| compound | symmetry | case | experimental value | method | remark | result |
|---|---|---|---|---|---|---|
| monoclinic TiGeSi4N8 | Pm | - | - | DFT-r2SCAN | - | volume 11 A^3/atom |
| rhombohedral ordered Na0.5Li0.5Ta0.5Nb0.5O3 | R3 | - | - | SevenNet-l3i5 (machine-learned potential) | - | formation enthalpy -2.5 eV per atom |
| trigonal ordered Mg0.25Cd0.25Zn0.5S | P3m1 | (0001)-plane biaxial strain: +0.75% | - | DFT-r2SCAN | - | volume 22 A^3/atom |
| monoclinic SnSi5Ge6 | C2 | uniaxial strain ε = +3% along [010] | - | SevenNet-l3i5 (machine-learned potential) | - | volume 23 A^3/atom |
| trigonal GaAl2 | P-3m1 | (0001)-plane biaxial strain: +2.4%, cell clamped out of plane | - | DFT-r2SCAN | - | average DOS within approximately ±0.2 eV of the Fermi level 0.366 states/eV per atom; ⟨v_F⟩ 14.42 10⁵ m/s; ΔE vs. the undeformed cell 10.01 meV atom⁻¹; average in-plane stress (σ_xx + σ_yy)/2 (tensile > 0) 3.481 GPa |
| tetragonal Ag2GaVTe4 | I-4 | uniaxial strain ε = +1% along [001] | - | DFT (LDA) | - | volume 29 A^3/atom |
| orthorhombic BaTiO3 | Amm2 | - | highest zone-centre phonon = 532 cm⁻¹ (Raman scattering) | DFT-PBEsol | without LO-TO splitting | top zone-centre optical mode 520 cm-1 |
| rhombohedral Mn5Ni3Al5 | R3m | - | - | DFT-PBE | - | volume 13 A^3/atom |
| MoReS4 | - | atomically thin sheet, uniaxial strain ε_yy = +1%, y in-plane and ⊥ shortest lattice vector | - | PET-OMAD-S (machine-learned potential) | - | ΔE vs. the undeformed cell 0.879 meV atom⁻¹; uniaxial stress (tension positive) 0.994 N/m |
| orthorhombic TaW3Mo2 | Amm2 | [100], [001] shear strain component = +4.5% | - | DFT-PBEsol | - | average DOS within approximately ±0.2 eV of the Fermi level 0.445 states/eV per atom; ΔE vs. the undeformed cell 12.89 meV atom⁻¹; shear stress τ 5.758 GPa |
| triclinic Nd2Mn6Rh6P7 | P-1 | - | - | DFT-PBE | - | volume 14 A^3/atom |
| cubic Zr3VO8 | Pm-3m | - | - | SevenNet-l3i5 (machine-learned potential) | - | volume 11 A^3/atom |